Bulk modulus, by material and method

B2 NaF
- lab: 103 GPa (B2, powder, isothermal, high-pressure phase, extrapolated to zero pressure, derivative assumed 4, static compression)
- calculated, DFT-r2SCAN: 60 GPa

Yb2Sn2O7 pyrochlore
- lab: 192 GPa (polycrystal, ultrasonic resonance)
- lab: 192.2 GPa (powder, ultrasonic resonance)
- calculated, DFT-r2SCAN: 186 GPa

Yb4Bi3 (I-43d)
- lab: 32 GPa (anti-Th3P4, polycrystal, 298 K, high-pressure X-ray diffraction)
- calculated, DFT-PBE: 40 GPa
- calculated, DFT-PBEsol: 45 GPa

marcasite FeS2
- lab: 146.5 GPa (powder, high-pressure X-ray diffraction)
- calculated, DFT-r2SCAN: 155 GPa
- calculated, DFT-PBEsol: 173.7 GPa
- calculated, PET-OMAD-S (machine-learned potential): 163.2 GPa
- calculated, r2SCAN+rVV10: 161 GPa
- calculated, MACE-MPA-0 (machine-learned potential): 191.4 GPa

monoclinic ZrO2
- lab: 159 GPa (powder, 298 K, synchrotron X-ray diffraction under hydrostatic pressure)
- lab: 210 GPa (ZrO2 type, 7-coordinated)
- lab: 187 GPa (single crystal, average of single-crystal elastic constants from Brillouin scattering)
- calculated, r2SCAN+D3, Reuss's bound, as under hydrostatic pressure: 154 GPa
- calculated, DFT-PBE: 187 GPa
- calculated, DFT (LDA): 165.3 GPa
- calculated, DFT-PBEsol: 179.9 GPa
- calculated, DFT-HSE06: 208 GPa

MnP-type FeAs (Pnma)
- lab: 113.5 GPa (orthorhombic MnP-type, powder, 300 K, x-ray diffraction in diamond anvil cell)
- calculated, DFT-r2SCAN: 95 GPa

cubic perovskite KMnF3 (Pm-3m)
- lab: 63.22 GPa (perovskite, single crystal, 298 K, isothermal, ultrasonic pulse)
- calculated, DFT-PBEsol: 69.4 GPa
- calculated, DFT-r2SCAN: 69.9 GPa
- calculated, DFT-PBE: 60.86 GPa
- calculated, PBE0: 66.4 GPa
- calculated, DFT-HSE06: 66.4 GPa

2H-PbI2 (P-3m1)
- lab: 15.3 GPa
- lab: 14.71 GPa (CdI2 type, 298 K, isothermal, Hill average from single-crystal constants, Brillouin scattering)
- lab: 15.44 GPa (CdI2 type, 298 K, adiabatic, Hill average of single-crystal elastic constants, Brillouin scattering)
- calculated, r2SCAN+rVV10: 14 GPa

HgIn2Te4 (I-42m)
- lab: 29.9 GPa (defect stannite, single crystal, 77 K, ultrasonic)
- calculated, vdW-DF3-opt2: 28.2 GPa
- calculated, PBE0: 25.5 GPa
- calculated, DFT-r2SCAN: 26.7 GPa
- calculated, DFT-PBEsol: 28.03 GPa
- calculated, vdW-DF2: 21.3 GPa

rock-salt LiF
- lab: 65 GPa
- lab: 69.8 GPa (298 K, adiabatic)
- calculated, DFT (LDA): 86.91 GPa
- calculated, DFT-r2SCAN: 78 GPa
- calculated, DFT-HSE06: 73.8 GPa
- calculated, PBE0: 74.1 GPa
- calculated, DFT-PBEsol: 74.52 GPa

SbPO4 (P21/m)
- lab: 36 GPa (monoclinic layered, 300 K, high-pressure powder XRD)
- calculated, r2SCAN+rVV10: 46 GPa

Bi2Se3 (R-3m)
- lab: 53 GPa (rhombohedral tetradymite, 300 K, high-pressure powder XRD)
- lab: 32.9 GPa (powder, equation-of-state fit)
- calculated, DFT (LDA): 44 GPa